Simulation summary

- ZrMoS4 [P2/m]: rVV10 density of electronic states g(E) within roughly 0.2 eV on either side of the Fermi level 0.595 states/eV per atom, near-E_F spin polarization 6.83 %, maximum local spin moment 0.425 μB
- RbTl2Bi [Fm-3m], +1.6% biaxial strain in the (001) plane: DFT (LDA) density of electronic states g(E) within roughly 0.2 eV on either side of the Fermi level 0.216 states/eV per atom, mean magnitude of the group velocity on the Fermi surface 6.974 10⁵ m/s, strain energy 1.158 meV/atom, average in-plane stress (σ_xx + σ_yy)/2 (tensile > 0) 0.429 GPa
- ReMoO6 [P4/mmm], +1% uniaxial strain parallel to [100]: rev-vdW-DF2 density of electronic states g(E) within roughly 0.2 eV on either side of the Fermi level 0.157 states/eV per atom
- Co2NiSi6 [I4/mmm], -2% uniaxial strain parallel to [100]: DFT (r2SCAN) density of electronic states g(E) within roughly 0.2 eV on either side of the Fermi level 0.230 states/eV per atom, strain energy 3.708 meV/atom, uniaxial stress (tension positive) -4.513 GPa
- VTa3Si4 [Pmm2], in the HfTa3Si4 lattice: DFT (PBEsol) density of electronic states g(E) within roughly 0.2 eV on either side of the Fermi level 0.464 states/eV per atom
- GaSbP2 [P-4m2], in the GaAlP2 lattice: PBE+D3(BJ) density of electronic states g(E) within roughly 0.2 eV on either side of the Fermi level 0.584 states/eV per atom, mean magnitude of the group velocity on the Fermi surface 6.039 10⁵ m/s
- IrNiSi4 [R-3m]: DFT (PBEsol) density of electronic states g(E) within roughly 0.2 eV on either side of the Fermi level 0.220 states/eV per atom
- Sc2TaNbSe6 [R3], +1% biaxial strain in the (0001) plane: DFT (PBEsol) density of electronic states g(E) within roughly 0.2 eV on either side of the Fermi level 0.531 states/eV per atom
- Sc6CdB2Sb [P4/mmm], +3.6% uniaxial strain parallel to [001]: DFT (PBE) density of electronic states g(E) within roughly 0.2 eV on either side of the Fermi level 0.649 states/eV per atom
- VWN2Se2 [P4/mmm], biaxially strained by -1.5% in the (001) plane: r2SCAN+rVV10 (remark: doubtful: the average over energy may be far from the value at the Fermi level itself, and can even change the other way) density of electronic states g(E) within roughly 0.2 eV on either side of the Fermi level 0.424 states/eV per atom, near-E_F spin polarization 15.63 %
- Ir2NiCuAl4 [Cmmm]: LDA (VWN) density of electronic states g(E) within roughly 0.2 eV on either side of the Fermi level 0.309 states/eV per atom
- SnH2 [Fm-3m]: DFT (PBEsol) density of electronic states g(E) within roughly 0.2 eV on either side of the Fermi level 0.217 states/eV per atom, mean magnitude of the group velocity on the Fermi surface 10.95 10⁵ m/s
- diamond-cubic Sn: DFT (PBE) density of electronic states g(E) within roughly 0.2 eV on either side of the Fermi level 0.077 states/eV per atom, G_VRH 20.54 GPa, polycrystalline Young's modulus (Hill) 51.29 GPa, elastic stiffness coefficient c11 53.52 GPa, elastic stiffness coefficient c12 24.23 GPa, elastic stiffness coefficient c44 25.77 GPa [expt.: C11 69 GPa (inelastic neutron scattering), C12 33 GPa (inelastic neutron scattering data), C44 36.2 GPa (inelastic neutron scattering); Sn (I41/amd): shear modulus 21 GPa; Sn (tetragonal, I41/amd): Young's modulus 49.9 GPa]
- RuCoAl2 [P4/mmm], at 6 GPa: DFT (r2SCAN) density of electronic states g(E) within roughly 0.2 eV on either side of the Fermi level 0.424 states/eV per atom, mean magnitude of the group velocity on the Fermi surface 5.022 10⁵ m/s
- Mo6PtNi [P4/mmm]: vdW-DF-cx density of electronic states g(E) within roughly 0.2 eV on either side of the Fermi level 0.823 states/eV per atom
- Ni3Fe [Pmmn]: DFT (PBE) density of electronic states g(E) within roughly 0.2 eV on either side of the Fermi level 0.844 states/eV per atom, near-E_F spin polarization -61.76 %, maximum local spin moment 2.717 μB [expt.: Ni3Fe (phase not stated): ordered moment 2.97 μB (for Fe, ordered alloy, order about 0.9 assumed, neutron diffraction)]
- TaMoN2 [P-3m1]: DFT (PBE) density of electronic states g(E) within roughly 0.2 eV on either side of the Fermi level 0.404 states/eV per atom, mean magnitude of the group velocity on the Fermi surface 6.003 10⁵ m/s
- CsTi2P2 [I4/mmm]: DFT (PBE) density of electronic states g(E) within roughly 0.2 eV on either side of the Fermi level 0.609 states/eV per atom
- BaNiSTe [Pmm2], pressurized to 2 GPa: DFT (PBEsol) (remark: doubtful: the average over energy may be far from the value at the Fermi level itself, and can even change the other way) density of electronic states g(E) within roughly 0.2 eV on either side of the Fermi level 0.577 states/eV per atom
- MoReS3Se, two-dimensional crystal, uniaxially strained by +1.5% along a shortest lattice vector: DFT (PBEsol) density of electronic states g(E) within roughly 0.2 eV on either side of the Fermi level 0.520 states/eV per atom, strain energy 2.035 meV/atom, σ_2D (uniaxial, tensile positive) 1.455 N/m
- Co3PtSi4 [R3]: DFT (r2SCAN) density of electronic states g(E) within roughly 0.2 eV on either side of the Fermi level 0.427 states/eV per atom
- CoCu2Al [R-3m]: WC density of electronic states g(E) within roughly 0.2 eV on either side of the Fermi level 0.628 states/eV per atom, mean magnitude of the group velocity on the Fermi surface 3.708 10⁵ m/s, near-E_F spin polarization -45.49 %, maximum local spin moment 1.646 μB
- GeSe2 [P-3m1]: rev-vdW-DF2 density of electronic states g(E) within roughly 0.2 eV on either side of the Fermi level 0.316 states/eV per atom, mean magnitude of the group velocity on the Fermi surface 3.309 10⁵ m/s
- CoPt2Cu [I-4m2]: DFT (PBEsol) density of electronic states g(E) within roughly 0.2 eV on either side of the Fermi level 1.034 states/eV per atom, mean magnitude of the group velocity on the Fermi surface 2.637 10⁵ m/s, near-E_F spin polarization -47.88 %, maximum local spin moment 1.783 μB, ħω_p (directional average) 4.711 eV, ab-plane unscreened plasma frequency 4.995 eV